* ScHf6N8 (space group Fm-3m): r2SCAN r2SCAN electron-phonon resistivity at 300 K in the lowest-resistivity direction 16.48 μΩ-cm
* YCrB4 (space group Pbam): r2SCAN V/N 9.8 Å3/atom; vs experiment: volume 9.87 Å³/atom (diffraction)
* Fe4Co8GaSi3 (11-20) surface (space group R-3m): r2SCAN work function 4.79 eV
* BaTm2O4 (space group Cmcm): HSE06 (remark: 4f levels left out) calculated E_g 4.42 eV
* Ba2CuO3 (001) surface (space group Immm): r2SCAN+rVV10 specific surface energy 0.61 J/m2
* BiReO4 (111) surface (space group Cmcm): r2SCAN specific surface energy 0.92 J/m2
* La3BiS6 (space group R-3): r2SCAN net spin moment 0.00 μB per atom
* PmCuOSe (space group P4/nmm): HSE06 (remark: 4f levels left out) calculated minimum direct band gap 2.52 eV, calculated band gap in the presence of spin-orbit coupling 2.45 eV
* orthorhombic BiMnO3: r2SCAN, with independent particles 365 nm k value of the film 0.41, Re(ñ) of the film at 365 nm 2.99
* chalcopyrite MgGeP2: TASK calculated TASK lowest direct band gap minus fundamental band gap 0.15 eV
* Cu2Cd3(PO4)4 (space group P1): phonons at Γ and the response to a field (r2SCAN+U) static relative permittivity supplied to AMSET 8.5, effective phonon energy for polar optical scattering 37 meV
* Cr2Ta2O11 (space group R-3m): r2SCAN+U B_0 40 GPa
* Mg2ZnP2 (10-12) surface (space group P3m1): r2SCAN specific surface energy 0.73 J/m2
* La4ThSb5 (space group I4/m): PBEsol E_form -1.21 eV atom⁻¹
* BeCN2 (space group I-4m2): Boltzmann equation in r2SCAN r2SCAN BTE coherent share of κ_lat at 300 K 1.00 %, highest-to-lowest directional ratio of lattice thermal conductivity κ_l at 300 K obtained by solving the BTE with r2SCAN force constants 1.27, minimum over directions of the r2SCAN lattice thermal conductivity (LTC) at 300 K 50.0 W m⁻¹ K⁻¹, mean relative phonon linewidth at 300 K (BTE, r2SCAN) 0.60 %, lattice thermal conductivity (κ_xx + κ_yy + κ_zz)/3 at 300 K (r2SCAN, BTE) 58.89 W m⁻¹ K⁻¹
* BeHCl (space group Immm): HSE06 calculated E_g 5.92 eV